Simulation summary

GeBi4Te7 (space group P-3m1), -2.4% uniaxial strain along [11-20], other dimensions held by r2SCAN+rVV10 → calculated energy band gap 0.66 eV [experimental value: unstrained GeBi4Te7 (P-3m1): band gap 0.22 eV (0 K)]
reidite-type HfSiO4, under biaxial strain of +2.4% in the (110) plane by DFT (LDA) → calculated energy band gap 4.66 eV [experimental value: unstrained HfSiO4 (amorphous): band gap 6.0 eV]
β-CuI (space group #164) by RS-DDH → calculated energy band gap 3.29 eV [experimental value: CuI (F-43m): band gap 2.95 eV]
TaRh2Ga (space group #123) by hybrid DFT (HSE06) → calculated energy band gap 0.00 eV
Sn3Se4 (space group C2/m) by HSE12s+SOC → calculated energy band gap 0.00 eV
Cd3Hg2S4Se (space group R3m) by DFT (PBEsol) (remark: doubtful: the gap is so narrow that the bands may be crossed or inverted) → calculated energy band gap 0.06 eV
VNb3C2N2 (space group #156) by r2SCAN+SOC → calculated energy band gap 0.00 eV
ZnGeN2 (space group #166), in the ZnSiN2 lattice by hybrid DFT (HSE06) → calculated energy band gap 2.86 eV [experimental value: unstrained ZnGeN2 (orthorhombic, Pna21): band gap 3.3 eV]
ScGa2Al2N5 (space group #160), under biaxial strain of +0.5% in the (0001) plane by HSE12 → calculated energy band gap 4.18 eV
orthorhombic InS (space group Pnnm) by hybrid DFT (HSE06) → calculated energy band gap 1.62 eV [experimental value: band gap 1.9 eV (single crystal, 300 K, optical measurements)]
FeRh2In (space group #123), uniaxial ε_[100] = -4.5%, ε⊥ = 0 by N12 → calculated energy band gap 0.00 eV
yuanjiangite (AuSn), uniaxial ε_[1-100] = +3%, ε⊥ = 0 by DFT (PBEsol) → calculated energy band gap 0.00 eV [experimental value: unstrained AuSn (B8_1, P63/mmc): band gap 0 eV (a metal, no gap)]